First-principles data

formula & symmetry & functional & result & measured \\
\hline
C2H6IAs & Pbca & LMBJ & calculated lowest direct band-gap energy E_dir 3.772 eV & - \\
rhombohedral Cu3KS2 & R-3m, rhombohedral & GGA-PBEsol & volume per atom 17.7 A^3/atom & Cu3KS2 (C2/m): volume 18.23 Å³/atom (diffraction) \\